Calculated properties

As measured, C4H2N4S4 (C2/c) at ambient pressure has a volume of 15.05 Å³/atom (291 K, diffraction). Within PET-OMat-S+D3(BJ) (machine-learned potential), C4H2N4S4 (C2/c, No. 15) (at 6 GPa) is found to have a volume of 11 Å³ per atom. Within r²SCAN, ScBiO2 (R-3m) (on the lattice of LuBiO2) is found to have a density of states within about 0.2 eV of the Fermi level of 0.108 states/eV per atom. LuSc3In2F14 (Imm2) was studied in PET-MAD-S 1.6 (machine-learned potential), where its volume equals 15 Å³ per atom. L12 CrPd3 (Pm-3m) was studied in mBEEF, where its density of states within about 0.4 eV of the Fermi level equals 1.060 states/eV per atom and its largest spin moment on one atom equals 3.563 μB. Ta3BC3 (Imm2, No. 44) was studied in BEEF-vdW, where its density of states within about 0.2 eV of the Fermi level equals 0.326 states/eV per atom. D022 VAl3 (+1.2% shear strain between [100] and [001]) was studied in r²SCAN, where its reflectance at 589 nm equals 53.77 %, its refractive index at 589 nm equals 5.308, its extinction coefficient at 589 nm equals 2.478, its refractive index at 193 nm equals 1.074 and its extinction coefficient at 193 nm equals 3.274. Within r²SCAN, Ga4NAs3 (Cm, No. 8) (at 10 GPa) is found to have a longest distance from As to its first shell of neighbours of 2.457 Å and a change in volume of -9.022 %. When Nb3B4 (Immm) is measured, a = 3.137, b = 3.305, c = 14.82 Å (diffraction, on the paper's own axes). When unstrained Nb3B4 (Immm) is measured, the density is 7.3 g/cm³. Nb3B4 (Immm) (+1% biaxial strain in the (100) plane) was studied in r²SCAN, where its lattice constant a equals 3.129 Å, its lattice constant b equals 3.335 Å, its lattice constant c equals 14.24 Å, its density equals 7.197 g/cm³, its mean distance to the nearest neighbour equals 2.083 Å and its shortest distance from B to its first shell of neighbours equals 1.833 Å. CaMg5As4 (P-3m1, No. 164) (+2% biaxial strain in the (0001) plane) was studied in LDA, where its hole mass (harmonic mean over directions) equals 0.184 m_e, its energy relative to the unstrained cell equals 6.836 meV/atom and its mean in-plane stress, positive in tension equals 2.504 GPa. In5AlAs4Sb2 (P3m1) was studied in r²SCAN, where its lattice constant a equals 4.373 Å, its lattice constant c equals 21.50 Å, its density equals 5.335 g/cm³ and its mean distance to the nearest neighbour equals 2.640 Å. Within GGA-PBEsol, B2AsBi (R3m, No. 160) (on the lattice of B2AsSb) is found to have a density of states within about 0.2 eV of the Fermi level of 0.048 states/eV per atom, a shear modulus (Hill average) of 87.38 GPa, a Young's modulus (Hill average) of 216.7 GPa, an elastic constant C11 of 260.6 GPa, an elastic constant C12 of 83.14 GPa and an elastic constant C13 of 63.73 GPa. Within PET-OMat-S (machine-learned potential), Pb2SeTe (P4/mmm, No. 123) is found to have an energy of formation of -0.5 eV per atom.